Zn2Pb in Fd-3m
functional: PET-OMat-S (machine-learned potential)
volume: 21.2 Å³/atom

Pt₂Ti₂GeSi in R3m, (0001) in-plane biaxial strain of +1.6%
functional: DFT (PBE)
volume: 17.9 Å³/atom

GeSi₄C₄Sn in P3m1
functional: rev-vdW-DF2
volume: 13.4 Å³/atom

hcp Cd
functional: DFT (PBE)
volume: 22.2 Å³/atom
expt.: volume = 21.59 Å³/atom (diffraction)

AlAgRe₂ in P4/mmm
functional: r2SCAN meta-GGA
volume: 14.9 Å³/atom

simple cubic Bi in Pm-3m
functional: SevenNet-l3i5 (machine-learned potential)
volume: 35.2 Å³/atom
expt.: Bi (R-3m): volume = 34.99 Å³/atom (4 K, diffraction)

bcc Ga in Im3̄m
functional: DFT (PBE)
volume: 19.2 Å³/atom
expt.: Ga (Cmcm): volume = 18.68 Å³/atom (257 K, diffraction)

Sr2TiZrO6 in P4/mmm
functional: MS2
volume: 13.1 Å³/atom

In₂Cu₃Ni₃ in R3m, at 3 GPa
functional: PET-OMAD-S (machine-learned potential)
volume: 12.8 Å³/atom

CrMn2GaN in P4/mmm, -2% biaxial strain in the (001) plane
functional: DFT-LDA
volume: 9.9 Å³/atom

cubic perovskite PbRbCl₃ in Pm3̄m, at 0.5 GPa
functional: r2SCAN meta-GGA
volume: 35.3 Å³/atom

In5PAs2Sb2 in R3m
functional: DFT (PBEsol)
volume: 30.1 Å³/atom